Computed values

1. ErSi2 (space group P6/mmm), +2% uniaxial strain along [0001]: GGA-PBEsol volume 17.9 A^3/atom
2. InAlO$_3$ (space group R3c, No. 161), uniaxial strain ∥ [1$\bar{1}$00]: -1%: GGA-PBEsol volume 10.2 A^3/atom
3. InGaAl4N6 (space group Cm, monoclinic): GGA-PBEsol crystallographic density D$_x$ 4.583 g/cc, avg. NN distance r$_{NN}$ 1.913 Å, unit cell dimension a 11.71 Å, b-axis length 3.184 Å, lattice parameter c 7.572 Å, lattice parameter β (conventional cell) 104.9 °
4. TiMoTe4 (space group P-6m2), +2% uniaxial strain along [1-100]: rev-vdW-DF2 unit cell dimension a 3.672 Å, lattice parameter c 13.71 Å, crystallographic density D$_x$ 6.877 g/cc, avg. NN distance r$_{NN}$ 2.758 Å, min. Ti–1NN distance 2.770 Å, largest Ti–ligand distance in the first coordination shell 2.772 Å
5. MnAu$_2$ (space group I4/mmm, No. 139), in the BeAu$_2$ lattice: r²SCAN magnetic moment per atom 1.37 Bohr magnetons per atom [lab value: unstrained MnAu2 (I4/mmm): saturation moment per atom = 1.16 μB (in a saturating field, field-induced ferromagnetic state, above 20 kOe)]
6. MgCdSe2 (space group P3m1): DFT-LDA Hill-averaged shear modulus G$_H$ 15.13 GPa, isotropic Young's modulus in the Voigt–Reuss–Hill (VRH) scheme 41.51 GPa, single-crystal elastic constant C11 76.24 GPa, single-crystal elastic constant C12 47.13 GPa, single-crystal elastic constant C13 39.61 GPa
7. PtPb$_4$ (space group P4/nbm, No. 125), at 6 GPa: GGA-PBEsol ΔV/V$_0$ -7.802 %
8. cubic SrSnO3 (space group Pm-3m), at 5 GPa: PET-OMat-S (machine-learned potential) volume 13.5 A^3/atom [lab value: SrSnO3 (Pnma) at ambient pressure: volume = 13.07 Å³/atom (diffraction)]